Computed values

cubic ordered GaSb₀.₁₂₅As₀.₈₇₅(110) (F4̄3m), Ga₄SbAs₃-terminated, with Ga₄As₄ beneath, from the bulk band edges
functional: HSE06 hybrid DFT
E_vac − E_VBM: 5.15 eV

monoclinic ordered AuIn₀.₅Ga₀.₅(101̄) (P2₁/m), terminated by half a plane of Ga, with Au beneath
functional: r2SCAN meta-GGA
work function φ: 4.36 eV

MoGe2 (Pnma), dilute Ru solute
functional: r2SCAN meta-GGA
remark: it replaces Mo; with a chemical potential of -0.43 eV for the replaced atom
E_sol relative to the pure solute element: -0.01 eV

4M-YSeF(012), F-terminated, with Se beneath, from the bulk band edges
functional: r2SCAN meta-GGA
E_vac − E_VBM: 5.96 eV

stannite Cu2ZnSiTe4 (I-42m), Zn vacancy, in the growth that favours it most
functional: r²SCAN+rVV10 with HSE06 band edges
remark: further charges may be stable
E_form (E_F at midgap): 0.26 eV

tetragonal DyFe₄Al₈(110) (I4/mmm), terminated by half a plane of Fe, with 2 Al beneath
functional: r2SCAN meta-GGA
surface energy γ: 2.01 J/m²

LaScGe (I4/mmm), (101) surface, ending in La over Sc
functional: r2SCAN meta-GGA
work function φ: 2.94 eV

tetragonal ZnCN₂ (I4̄2d)
functional: r2SCAN meta-GGA
theoretical bandgap: 3.86 eV
experimental value: band gap = 4.32 eV (indirect gap)